Computed values

* AlLiO2 in P3m1, trigonal: PBE (remark: without LO-TO splitting) highest optical phonon frequency at Γ 857 1/cm
* CHf4Sb4 in I4/mmm, tetragonal: PET-OMat-S (machine-learned potential) (remark: without LO-TO splitting) highest optical phonon frequency at Γ 356 1/cm
* B2Mo in P63/mmc, hexagonal: MACE-MPA-0 (machine-learned potential) (remark: without LO-TO splitting) highest optical phonon frequency at Γ 837 1/cm
* O3Sc2 in R-3c, rhombohedral: rigid-ion Morse (force field) (remark: without LO-TO splitting) highest optical phonon frequency at Γ 755 1/cm; vs observed: O3Sc2 (Ia-3): highest zone-centre phonon = 669 cm⁻¹ (powder, Raman)
* NaO2Y in I41/amd, tetragonal, at the lattice parameters of NaLuO2: PBE (remark: without LO-TO splitting) highest optical phonon frequency at Γ 429 1/cm
* In2LiPt in Fm-3m, cubic: PBEsol (remark: without LO-TO splitting) highest optical phonon frequency at Γ 306 1/cm
* In2N4ScY in R-3m, rhombohedral, ε_[11-20] = -1.5%, uniaxial: PBEsol (remark: without LO-TO splitting) highest optical phonon frequency at Γ 586 1/cm
* β-GaS in P63/mmc, -1.5% biaxial strain in the (0001) plane: PBE+D3(BJ) (remark: without LO-TO splitting) highest optical phonon frequency at Γ 369 1/cm; vs observed: unstrained GaS (β, P63/mmc): highest zone-centre phonon = 360.6 cm⁻¹ (single crystal, 298 K, A1g, highest Raman-active mode, Raman scattering)
* ClFLi2 in P4/mmm, tetragonal, ε_[100] = +3%, uniaxial: PBE+D3(BJ) (remark: doubtful; without LO-TO splitting) highest optical phonon frequency at Γ 543 1/cm
* ordered Mg0.5Zn0.5Se in P-4m2, tetragonal: LDA (remark: without LO-TO splitting) highest optical phonon frequency at Γ 312 1/cm
* K2S3 in Cmc21, orthorhombic, (001) in-plane biaxial strain of +1.5%: PBEsol (remark: without LO-TO splitting) highest optical phonon frequency at Γ 448 1/cm
* Hg2Zn2S3Se in P3m1: PBEsol (remark: without LO-TO splitting) highest optical phonon frequency at Γ 312 1/cm